Calculated properties

Crystal; Space group; Case; Theory; Remark; Result; lab value
Mg2AsBr; No. 160; at 8 GPa; r2SCAN; -; lowest Γ-point phonon frequency excluding acoustic modes (imaginary reported as negative) 59.41 cm^-1; -
PdIrGeSi; No. 6; -; LDA; -; formation enthalpy -0.58 eV atom⁻¹; -
alpha-boron suboxide; -; -3% uniaxial strain along [0001]; SCAN; -; volume per atom 7.1 Å³ per atom; unstrained B6O (R-3m): volume 7.37 Å³/atom (diffraction)
AgNaClBr; No. 160; -; MACE-MPA-0 (machine-learned potential); without LO-TO splitting; highest Γ-point phonon frequency 154 cm^-1; -
rock-salt VN; Fm-3m; -; PBE; -; volume per atom 8.7 Å³ per atom; volume 8.77 Å³/atom (diffraction)
tin dioxide; No. 152; -; PBEsol; -; computed band gap 1.70 eV; SnO2 (rutile, P42/mnm): band gap 3.7 eV
Hg2Cd2Se3Te; No. 6; +6.75% shear strain between [100] and [001]; Stillinger-Weber (force field); -; "E_strain 8.491 meV/atom; σ_shear 1.375 GPa"; -
Al4Se3S; No. 156; +3% biaxial strain in the (0001) plane, other dimensions held; LDA; -; effective mass of electrons 0.65 m_e; -
InTaB4; No. 47; -; MACE-MPA-0 (machine-learned potential); -; "G_Hill 68.20 GPa; modulus of elasticity (Hill average) 184.1 GPa"; -
Sb2Se2Te; -; sheet, -3% biaxial strain in its plane; PBE; -; electron affinity χ 4.35 eV; -
NiAl; P4/nmm; on the lattice of NiCu; PBE; -; "average DOS within approximately ±0.2 eV of the Fermi level 0.504 states/eV per atom; Fermi velocity averaged over the Fermi surface 5.279 10⁵ m/s"; -
AuPd6Fe; No. 123; -; revTPSS; -; "average DOS within approximately ±0.2 eV of the Fermi level 0.930 states/eV per atom; spin polarisation near the Fermi level -36.60 %; maximum local spin moment 3.348 μB"; -
CuPt-ordered InGaSb2; R3m; -; PET-MAD-S 1.6 (machine-learned potential); -; volume per atom 32.0 Å³ per atom; -
PtTaSe4; No. 10; -; PBE+D3(BJ); -; Se-site bond length averaged over the 3 nearest neighbours 2.573 Å; -
BiSbSe3; -; atomically thin sheet; HSE06@PBE; -; computed direct band gap 1.281 eV; -
CuCo; No. 187; -; PBE; -; "average DOS within approximately ±0.2 eV of the Fermi level 0.975 states/eV per atom; Fermi velocity averaged over the Fermi surface 3.223 10⁵ m/s; spin polarisation near the Fermi level -65.53 %; maximum local spin moment 1.596 μB"; -